Simulation summary

We ran DFT-PBE on Be3MnCoZn3 in P-4m2 and found that its electronic density of states near the Fermi level (within about 0.2 eV) is 0.506 states/eV per atom, its spin polarization near E_F is 9.26 % and its largest local spin magnetic moment μ_spin is 2.029 μB.
When SbBP2 in P3m1, No. 156 is calculated with vdW-DF-C09, the electronic density of states near the Fermi level (within about 0.2 eV) is 0.250 states/eV per atom and the average v_F is 11.78 10⁵ m/s.
When CuMg4As3 in P-6m2, No. 187 (at 4 GPa) is calculated with DFT (r2SCAN), the electronic density of states near the Fermi level (within about 0.2 eV) is 0.203 states/eV per atom.
We ran DFT-PBEsol on Al2Ni in Fm-3m and found that its electronic density of states near the Fermi level (within about 0.2 eV) is 0.432 states/eV per atom, its average v_F is 8.932 10⁵ m/s, its G_VRH is 55.12 GPa, its Young's modulus (Voigt–Reuss–Hill average) is 143.6 GPa, its single-crystal elastic constant C11 is 198.0 GPa and its single-crystal elastic constant C12 is 82.43 GPa.
We ran DFT (LDA) on In4PO4I in C2/m (on the lattice of Bi4PO4I) and found that its electronic density of states near the Fermi level (within about 0.2 eV) is 0.261 states/eV per atom.
We ran DFT (LDA) on titanium monosilicide in Cmmm, No. 65 and found that its electronic density of states near the Fermi level (within about 0.2 eV) is 0.524 states/eV per atom.
We ran DFT (LDA) on In4AlPSb4 in P4mm, No. 99 and found that its electronic density of states near the Fermi level (within about 0.2 eV) is 0.444 states/eV per atom.
We ran DFT-PBEsol on Li4Au2GaPb in R3m and found that its electronic density of states near the Fermi level (within about 0.2 eV) is 0.284 states/eV per atom.
We ran DFT (r2SCAN) on IrPt7 in Cmmm, No. 65 ((001) biaxial strain, ε_∥ = -1.5%, ε_⊥ = 0) and found that its electronic density of states near the Fermi level (within about 0.2 eV) is 1.496 states/eV per atom.
We ran revPBE on hcp columbium in P63/mmc, No. 194 and found that its electronic density of states near the Fermi level (within about 0.2 eV) is 1.421 states/eV per atom and its average v_F is 4.774 10⁵ m/s.
We ran WC on Hf2W2N5 in C2/m, No. 12 and found that its electronic density of states near the Fermi level (within about 0.2 eV) is 0.206 states/eV per atom.
When ZrMoC2 in P4/mmm is calculated with MS2, the electronic density of states near the Fermi level (within about 0.2 eV) is 0.417 states/eV per atom and the average v_F is 6.368 10⁵ m/s.
When CuZnAs in F-43m, No. 216 is calculated with PBE+D3, the electronic density of states near the Fermi level (within about 0.2 eV) is 0.115 states/eV per atom.
When SrSi2 in R-3m is calculated with DFT-PBEsol, the electronic density of states near the Fermi level (within about 0.2 eV) is 0.228 states/eV per atom, the average v_F is 4.456 10⁵ m/s, the G_VRH is 43.05 GPa, the Young's modulus (Voigt–Reuss–Hill average) is 104.3 GPa, the single-crystal elastic constant C11 is 119.6 GPa and the single-crystal elastic constant C12 is 38.04 GPa.
When L10 NiZn in P4/mmm, No. 123 ((001) biaxial strain, ε_∥ = -2.4%, ε_⊥ = 0) is calculated with DFT-PBEsol, the electronic density of states near the Fermi level (within about 0.2 eV) is 0.305 states/eV per atom and the average v_F is 7.419 10⁵ m/s.
In the lab, Pr2CuO4 (I4/mmm) shows an ordered moment of 0.4 μB (for Cu, neutron diffraction). When praseodymium cuprate in I4/mmm, No. 139 is calculated with PW91, the electronic density of states near the Fermi level (within about 0.2 eV) is 2.830 states/eV per atom, the spin polarization near E_F is 97.60 % and the largest local spin magnetic moment μ_spin is 1.731 μB.
We ran revPBE on Ni2GaBi in Pmn21, No. 31 ((001) plane strained biaxially by -0.8%) and found that its electronic density of states near the Fermi level (within about 0.2 eV) is 0.600 states/eV per atom.
When a two-dimensional crystal of CdSiSeTe2 (in-plane uniaxial ε = -1%, ⊥ shortest lattice translation) is calculated with DFT-PBE (remark: doubtful), the electronic density of states near the Fermi level (within about 0.2 eV) is 0.369 states/eV per atom.
When AlBNSb in Pmm2, No. 25 is calculated with DFT (LDA), the electronic density of states near the Fermi level (within about 0.2 eV) is 0.240 states/eV per atom.
We ran WC on Pd3Ni3GeSi2 in Pm, No. 6 and found that its electronic density of states near the Fermi level (within about 0.2 eV) is 0.246 states/eV per atom.
We ran AM05 on CoCuAl2 in P4/mmm, No. 123 (+1.5% uniaxial deformation along [100]) and found that its electronic density of states near the Fermi level (within about 0.2 eV) is 0.486 states/eV per atom, its average v_F is 4.708 10⁵ m/s, its spin polarization near E_F is -0.49 % and its largest local spin magnetic moment μ_spin is 0.305 μB.
When a two-dimensional crystal of palladium dibromide (in the NiBr2 lattice) is calculated with DFT-PBEsol, the electronic density of states near the Fermi level (within about 0.2 eV) is 1.631 states/eV per atom.
When PbHgTe2 in R-3m, No. 166 (at 1 GPa) is calculated with DFT (r2SCAN), the electronic density of states near the Fermi level (within about 0.2 eV) is 0.325 states/eV per atom and the average v_F is 6.387 10⁵ m/s.
When TaPbSe2 in P-6m2 (-3% uniaxial strain along [11-20]) is calculated with DFT (r2SCAN), the electronic density of states near the Fermi level (within about 0.2 eV) is 0.392 states/eV per atom, the average v_F is 5.464 10⁵ m/s and the σ_uniaxial (tensile > 0) is -3.918 GPa.